DFT results

Compound  Symmetry  System  Method  Remark  Result  measured
LiAgC2  P-6m2  (11-20) facet, 5.6-Å-thick slab  optB88-vdW  -  EA 4.06 eV  -
V11Ru  C2/m  Hf dopant on a vanadium site (Hf_V) (site 3 of 5), substituted fraction x = 1/22  LDA  -  electronic density of states near the Fermi level (within about 0.4 eV) 1.315 states/eV per atom  -
U2CoPtSn  Pmc21  -  PBEsol  doubtful: the cell and its end members may not have kept one structure  formation energy referenced to the P4/mbm phases of U2Co2Sn and U2Pt2Sn 13.70 meV atom⁻¹  -
HfTiFeIr  F-43m  neutral Hf vacancy (V_Hf), 32-atom host supercell  PBEsol  -  mean outward relaxation of the nearest neighbours around the defect -0.018 Å; max. displacement of host atoms 0.116 Å  -
WMoCuAl9  P312  neutral Al vacancy (V_Al) (site 1 of 4), 36-atom host supercell  HSE06  -  electronic density of states near the Fermi level (within about 0.4 eV) 0.362 states/eV per atom  -
NbW6Mo5  Immm  neutral interstitial H (H_i), 24-atom host supercell  PBEsol  -  electronic density of states near the Fermi level (within about 0.4 eV) 0.498 states/eV per atom  -
YFBr2  -  neutral Br vacancy (V_Br) in a sheet, 36-atom supercell, referenced to the pure elements  SevenNet-0 (machine-learned potential)  -  ΔEf 2.89 eV  -
PbSn2Se2Te  P3m1  -  rev-vdW-DF2  -  computed minimum direct band gap 0.308 eV  -
MnP-type tungsten monophosphide  -  (110) facet, 8.4-Å-thick slab  r2SCAN  -  WF 4.67 eV  -
Ca2HfThBr12  Pmm2  -  r2SCAN+rVV10  doubtful: it includes the strain energy of another functional's geometry  E_f -2.09 eV atom⁻¹  -
PtAu4  I4/m  neutral Pt interstitial, 30-atom cell  r2SCAN  -  max. displacement of host atoms 1.184 Å  -
CZSiS  Pmn21  Pb dopant on a Zn site (Pb_Zn), substituted fraction x = 1/4  r2SCAN+rVV10  -  substitution energy 1.45 eV  -
CuIn2Se3Cl  Cm  (010) facet, 4.1-Å-thick slab  HSE06  -  EA 4.33 eV  -
LaV2Si2C  P4/mmm  Al dopant on a Si site (Al_Si), substituted fraction x = 1/8  PBEsol  -  substitution energy 0.89 eV  -
BaPd2P4  I4/mmm  -  PBEsol  -  E_f -0.73 eV atom⁻¹  -
Sr3PtGa3Ge2  P-62m  (10-10) surface, 12.4 Å film  HSE12s  -  electronic density of states near the Fermi level (within about 0.2 eV) 0.441 states/eV per atom  -
ordered Zr0.75Ti0.25Se2  R-3m  -  HSE06+D3  -  a-axis length 7.445 Å; lattice parameter c 19.41 Å; density 5.096 g/cc; average nearest-neighbor distance ⟨dNN⟩ 2.614 Å; average spacing between adjacent layers 6.472 Å  -
SrCaHgP2  Cmc21  neutral P on the Hg site (P_Hg), 30-atom host supercell  HSE06  -  computed maximum gap around the Fermi energy 0.432 eV; computed energy gap between occupied and unoccupied states 0.000 eV  -
AlB2-type yttrium diboride  -  -  r2SCAN-L  -  volume 12.1 Å^3/atom  volume 11.98 Å³/atom (diffraction)
Cr2As  P4/nmm  (001) surface, 12.4 Å film  r2SCAN  -  surface formation energy 0.97 J m⁻²  -
CsTaSBr4  C2  (100) facet, 11.3-Å-thick slab  HSE06  -  VBM depth below vacuum 7.33 eV  -
RhAl3  P63/mmc  (0001) facet, 3.9-Å-thick slab  r2SCAN  -  electronic density of states near the Fermi level (within about 0.2 eV) 1.397 states/eV per atom  -
URuB4  Cmmm  (010) facet, 9.3-Å-thick slab  r2SCAN  -  WF 3.13 eV  -
BaZnAlSi2  I-4m2  (100) surface, 6.7 Å film  HSE06  -  electronic density of states near the Fermi level (within about 0.2 eV) 0.428 states/eV per atom  -